First-principles data

GGA-PBEsol gives CoNi2Ge6 [I4/mmm] a formation energy of -0.24 eV per atom.
LDA predicts that ordered Sn0.5Si0.5O2 [C2221] has a formation energy of -2.22 eV per atom.
GGA-PBE gives Li2TaSbO6 [R-3] (remark: doubtful: it includes the strain energy of another functional's geometry) a formation energy of -2.08 eV per atom.
GGA-PBEsol predicts that NaFeSn2O6 [C2/c] (spins ferromagnetic) has a formation energy of -1.52 eV per atom.
rev-vdW-DF2 predicts that WSTe [Pm] has a formation energy of -0.46 eV per atom.
r2SCAN+D3(BJ) gives ordered Sn0.2Si0.8C [P3m1] a formation energy of -0.05 eV per atom.
r²SCAN gives Pt3Al7 [Im-3m] (remark: doubtful: it includes the strain energy of another functional's geometry) a formation energy of -0.79 eV per atom.
PET-OMat-S (machine-learned potential) predicts that ordered Ti0.5Hf0.5N [P-6m2] has a formation energy of -1.65 eV per atom.
MACE-MPA-0 (machine-learned potential) gives YPdGaO4 [I4mm] a formation energy of -1.90 eV per atom.
WC predicts that D03 Fe3Ga (remark: doubtful: it includes the strain energy of another functional's geometry) has a formation energy of -0.10 eV per atom.
r2SCAN+rVV10 predicts that niobium pentoxide [P2/m] has a formation energy of -2.89 eV per atom. Experimentally, Nb2O5 (P2/m) has a formation enthalpy of -454 kcal/mol, or -2.812 eV/atom (high-temperature form, 298 K).
PET-MAD-S 1.6 (machine-learned potential) gives TaZrN2 [P-6m2] a formation energy of -1.64 eV per atom.
MACE-MPA-0 (machine-learned potential) gives a two-dimensional (2D) nanosheet of ScSbSe2Te a formation energy of -0.85 eV per atom.
GGA-PBEsol gives SbInNi2O6 [R3] (remark: not the ground state) a formation energy of -1.23 eV per atom.
r2SCAN+rVV10 gives GeBi2Sb2I2 [R-3m] a formation energy of -0.21 eV per atom.
SevenNet-l3i5 (machine-learned potential) predicts that AlGaO3 [R32] has a formation energy of -2.41 eV per atom.
GGA-PBEsol gives MgNi4S6 [R-3] a formation energy of -0.50 eV per atom.
MACE-MPA-0 (machine-learned potential) predicts that InNa7O4 [Cmmm] has a formation energy of -1.11 eV per atom.
MACE-MPA-0 (machine-learned potential) gives NiPt [Pm-3m] a formation energy of -0.01 eV per atom. In the lab, NiPt (P4/mmm) shows a formation enthalpy of -19 kJ/mol (298 K, calorimetry).
PET-OMAD-S (machine-learned potential) predicts that zinc germanium nitride [R-3m] has a formation energy of 0.05 eV per atom.
WC predicts that Cu3Au-type Ni3Pt (remark: doubtful: it includes the strain energy of another functional's geometry) has a formation energy of -0.05 eV per atom.
PBE+D3(BJ) predicts that TaPtTe4 [P2/m] has a formation energy of -0.21 eV per atom.
GGA-PBE predicts that Ag2SrTa2Te7 [I4/mmm] has a formation energy of -0.23 eV per atom.
PW91 gives Hf4Nb2CN5 [P-3m1] (remark: doubtful: it includes the strain energy of another functional's geometry) a formation energy of -1.55 eV per atom.